## L10 VIr
PBEsol results
volume: 13.5 Å³/atom
lab value: volume = 13.79 Å³/atom (diffraction)

## NdPt2SiGe (I4mm), superlattice with 1/1 periodicity
PBEsol results
energy of formation: -0.94 eV/atom

## Ir2Co2SiGe (P4mm), superlattice with 1/1 periodicity
PBEsol+DMFT results
computed band gap: 0.00 eV

## BaHOCl (P63mc)
MACE-MPA-0 (machine-learned potential) results
energy of formation: -2.26 eV/atom
lab value: BaCl2Ba(OH)2 (phase not stated): formation enthalpy = -1824.4 kJ/mol (298 K)

## CsKCAs2 (Cm), 1 + 1 superlattice
PBEsol results
remark: doubtful
hole mass (harmonic mean over directions): 1.064 m_e

## Hf2Pd2Ni2ZnGa (P-4m2), 1 + 1 superlattice
r²SCAN results
volume: 14.9 Å³/atom

## BaSrCa2Ag2 (Amm2), superlattice with 1/1 periodicity
MACE-MPA-0 (machine-learned potential) results
elastic Debye temperature: 164.0 K

## RbTlK2Cd2O4 (P4mm), superlattice with 2/2 periodicity
vdW-DF-cx results
remark: doubtful: it includes the strain energy of another functional's geometry
energy of formation: -1.10 eV/atom

## AlSb (aluminum antimonide) (P63/mmc)
OFR2 results
density of states within about 0.4 eV of the Fermi level: 0.355 states/eV per atom

## CuInSeS (Pmm2), superlattice with 1/1 periodicity
BEEF-vdW results
volume: 24.2 Å³/atom

## Zr4S5Se2Te (P3m1)
HSE06+D3(BJ) results
remark: doubtful: it includes the strain energy of another functional's geometry
energy of formation: -1.64 eV/atom

## Ru3Co2Cu (P3m1)
PBEsol results
net moment: 0.53 μB/atom